Computed values

NaVTiO4 [#62] by PBE+U => volume 11.6 A^3/atom
VSnSe4, two-dimensional crystal, in-plane uniaxial ε = -1%, ⊥ shortest lattice translation by r2SCAN => vacuum work function 5.70 eV
ZnSnH6 [Imma] by revPBE+D3 => computed energy gap 0.23 eV
YGa3N4 [#65] by LDA (remark: doubtful) => N(E) within ~0.2 eV of EF 0.073 states/eV per atom
ZrHfO4 [P21/c], -2.25% uniaxial strain along [001] by MACE-MPA-0+D3(BJ) (machine-learned potential) (remark: without LO-TO splitting) => highest phonon wavenumber at q = 0 (without LO–TO splitting) 760 cm⁻¹
BiSb3S6, two-dimensional crystal, in-plane strain: +1.6%, biaxial by MACE-MPA-0 (machine-learned potential) (remark: doubtful: it relaxed to a cell whose proportions differ from the given one's by over 8%) => strain-induced change in total energy 1.649 meV/atom, mean in-plane stress (σxx + σyy)/2 (negative in compression) 0.557 N/m
Pt2SSeTe2 [#6] by optB88-vdW => volume 23.3 A^3/atom
alpha-GaAsO4 [#152], under biaxial strain of +3% in the (11-20) plane by MACE-MPA-0 (machine-learned potential) => volume 15.8 A^3/atom [experiment: unstrained GaAsO4 (P3121): volume = 13.61 Å³/atom (173 K, diffraction)]
HfGeSi2O8 [#3] by SevenNet-l3i5 (machine-learned potential) => lowest zone-center optical phonon frequency (negative if imaginary) 124.5 cm⁻¹
Ba2GaTaO6 [#123] by PET-OMAD-S (machine-learned potential) (remark: without LO-TO splitting) => highest phonon wavenumber at q = 0 (without LO–TO splitting) 691 cm⁻¹
BaSrTi2O6 [#225], under biaxial strain of -1% in the (111) plane by PBEsol (remark: doubtful) => hole conductivity effective mass (directional harmonic mean) 1.093 m_e
WHfS3Te [#156] by r²SCAN+D3(BJ) => N(E) within ~0.2 eV of EF 0.402 states/eV per atom